First-principles data

Within r2SCAN meta-GGA, Eu1 La1 N2 (No. 166) is found to have a largest atomic moment of 6.24 μB, a magnetisation of 1.01 T, a size of the spin polarisation at Fermi level of 100 % and a lead of parallel spins over the best other order of 9 meV per magnetic atom.

Within r2SCAN meta-GGA, Co1 Ni1 Y1 (No. 74) is found to have a largest atomic moment of 1.56 μB, a magnetisation of 0.00 T, a size of the spin polarisation at Fermi level of 0.0 % and a lead of parallel spins over the best other order of -13 meV per magnetic atom.

rock-salt CrN (Fm-3m) was studied in r2SCAN meta-GGA, where its largest atomic moment equals 2.33 μB, its magnetisation equals 0.00 T and its lead of parallel spins over the best other order equals -249 meV per magnetic atom. In experiments on CrN (Fm-3m), the ordered moment is 2.4 μB (for Cr, in the orthorhombic phase below the Néel point, by neutron diffraction).

rutile vanadium(IV) oxide was studied in r2SCAN meta-GGA, where its largest atomic moment equals 0.89 μB, its magnetisation equals 0.40 T and its lead of parallel spins over the best other order equals 20 meV per magnetic atom.

TcFeAl4 (F222) was studied in r2SCAN meta-GGA, where its largest atomic moment equals 1.72 μB, its magnetisation equals 0.14 T, its size of the spin polarisation at Fermi level equals 97 % and its lead of parallel spins over the best other order equals 25 meV per magnetic atom.

L12 Pd3Ag was studied in r2SCAN meta-GGA (remark: the magnetic order is undecided), where its largest atomic moment equals 0.20 μB, its magnetisation equals 0.11 T, its size of the spin polarisation at Fermi level equals 15 % and its lead of parallel spins over the best other order equals 1 meV per magnetic atom.

Within r2SCAN meta-GGA, NpNi5 (P6/mmm) is found to have a largest atomic moment of 3.26 μB, a magnetisation of 0.27 T, a size of the spin polarisation at Fermi level of 59 % and a lead of parallel spins over the best other order of 66 meV per magnetic atom.

Gd5 Ni3 (No. 193) was studied in r2SCAN meta-GGA, where its largest atomic moment equals 7.26 μB, its magnetisation equals 2.42 T, its size of the spin polarisation at Fermi level equals 31 % and its lead of parallel spins over the best other order equals 19 meV per magnetic atom.

Within r2SCAN meta-GGA, C1 Cl1 Gd2 (No. 166) (remark: the magnetic order is undecided) is found to have a largest atomic moment of 7.02 μB, a magnetisation of 2.10 T, a size of the spin polarisation at Fermi level of 15 % and a lead of parallel spins over the best other order of 2 meV per magnetic atom.

Within DFT (PBE), Be1 Co1 (No. 221) is found to have a largest atomic moment of 0.40 μB, a magnetisation of 0.25 T, a size of the spin polarisation at Fermi level of 59 % and a lead of parallel spins over the best other order of 9 meV per magnetic atom.

La1 Mg2 Pd1 Si1 (No. 139) was studied in r2SCAN meta-GGA, where its largest atomic moment equals 0.11 μB, its magnetisation equals 0.03 T, its size of the spin polarisation at Fermi level equals 14 % and its lead of parallel spins over the best other order equals 5 meV per magnetic atom.

Within r2SCAN meta-GGA, CaY2Pd2 (C2/m) is found to have a largest atomic moment of 0.06 μB, a magnetisation of 0.01 T, a size of the spin polarisation at Fermi level of 1 % and a lead of parallel spins over the best other order of 24 meV per magnetic atom.

Within r²SCAN+U, BaMnO3 (P4mm) is found to have a largest atomic moment of 2.58 μB, a magnetisation of 0.56 T, a size of the spin polarisation at Fermi level of 47 % and a lead of parallel spins over the best other order of 4 meV per magnetic atom. Measurements on BaMnO3 (P63/mmc) find an ordered moment of 1.31 μB (for Mn, 1.7 K, neutron powder diffraction).

Within r2SCAN meta-GGA, Sc2Co3Si5 (P4/mnc) (remark: the magnetic order is undecided) is found to have a largest atomic moment of 0.40 μB, a magnetisation of 0.00 T, a size of the spin polarisation at Fermi level of 0.0 % and a lead of parallel spins over the best other order of -2 meV per magnetic atom.

La1 Ni2 (No. 191) was studied in DFT (PBE), where its largest atomic moment equals 0.12 μB, its magnetisation equals 0.04 T, its size of the spin polarisation at Fermi level equals 18 % and its lead of parallel spins over the best other order equals 0.0 meV per magnetic atom.

Within r2SCAN meta-GGA, B2 Ca1 Ru3 (No. 191) (remark: the magnetic order is undecided) is found to have a largest atomic moment of 0.45 μB, a magnetisation of 0.24 T, a size of the spin polarisation at Fermi level of 48 % and a lead of parallel spins over the best other order of 3 meV per magnetic atom.